wurtzite BeO by r²SCAN => calculated direct band gap 8.53 eV [experiment: band gap 10.59 eV (wurtzite)]
Sr4Bi2O in I4mm by DD-RSH-CAM with spin-orbit coupling => offset of the lowest direct gap above the band gap calculated with DD-RSH-CAM 0.15 eV
HgBeS2 in I-42d by r2SCAN+rVV10 => net spin moment 0.0 μ_B/atom
NaMg4Pd5(001) slab in P4/mmm by GGA-PBEsol => surface energy 0.6 J/m²
tetragonal rutile SnO2(110) slab by r2SCAN+rVV10 => semilocal ionization energy 8.29 eV, semilocal EA 6.47 eV [experiment: SnO2 (P42/mnm): electron affinity 4.5 eV; SnO2 (rutile, P42/mnm): ionisation energy 8.5 eV]
Ag4In3Ga(SeO4)8 in C2/m by r2SCANh => calculated VBM–CBM gap 2.6 eV
CaIn2P2 in P63/mmc by DD-r2SCANH with spin-orbit coupling => excess of the smallest direct bandgap over the fundamental bandgap at the DD-r2SCANH level 0.22 eV
Sr5Ge2N6 in P212121 by r²SCAN => D_calc 4.93 g cm⁻³, signed distance to the hull of all other phases (positive above) 16 meV atom⁻¹, cohesive energy 4.29 eV atom⁻¹
Zr3Sn2(201) slab in P4/mbm by r²SCAN => E_vac − EF 4.3 eV
LaSi3N5 in P212121 by r2SCAN+rVV10 => G-modulus 103 GPa, E 258 GPa [experiment: Young's modulus 246 GPa (ceramic)]
ScAsO3 in R3m by r2SCAN+rVV10 => net spin moment 0.0 μ_B/atom
FeTiTaO6 in P42nm by HSE => calculated direct band gap 3.48 eV